Simulation summary

Compound, Space group, System, Theory, Remark, Calculated direct band gap [eV], experimental value
boron nitride (BN), P6₃/mmc, started as NiAs type, LMBJ, -, 5.893, "BN (hexagonal layered, P63/mmc): smallest direct gap 6.36 eV (film, 300 K, photocurrent excitation spectroscopy)"
InGaTe₃, Cmc2₁, "+4.5% uniaxial strain along [100], other dimensions held", PBEsol+D3, -, 0.389, -
TlCdFBr₂, P2₁/m, +1% biaxial strain in the (001) plane, r²SCAN+rVV10, -, 3.670, -
ordered Cd₀.₅Zn₀.₅Se₀.₅Te₀.₅, Pmm2, -, HSE06, -, 1.450, -
PbPtS₃Se, C2/m, on the lattice of SnPtS3Se, PBEsol, doubtful: the gap is so narrow that the bands may be crossed or inverted, 0.099, -
CdSiPAs, I2₁2₁2₁, on the lattice of MgSiPAs, optB88-vdW, -, 1.100, -
ordered In₀.₂₅Al₀.₇₅N, Amm2, -, HSE12, -, 3.564, -
CuAl₂Se₃I, Cm, at 8 GPa, HSE12s+SOC, -, 2.421, -
Ba2TlAlO5, Imma, -, SCAN0, -, 1.400, -
Ruddlesden-Popper Ba2ZrO4, I4/mmm, -, RS-DDH+SOC, -, 5.443, -
Na2RuZnC6N6, Fm-3m, -, HSE06, -, 4.212, -
ScIn2AlN4, Cmmm, at 1.5 GPa, OFR2, -, 1.152, -
Sr₂BiTaO₆, Fm3̄m, -, PBEsol+U, -, 2.130, -
wolframite-type scandium niobate, P2/c, "+3% biaxial strain in the (001) plane, other dimensions held", r²SCAN0, -, 6.070, "unstrained ScNbO4 (monoclinic wolframite-type, P2/c): band gap 4.8 eV (powder, UV-vis diffuse reflectance)"
Fr₂CuAgO₄, Amm2, +3% uniaxial strain along [100], revTPSS, -, 1.365, -
stannite copper cadmium tin selenide, I4̄2m, -, HSE12, -, 0.949, "band gap 0.94 eV (stannite, 300 K, direct, average or recommended value)"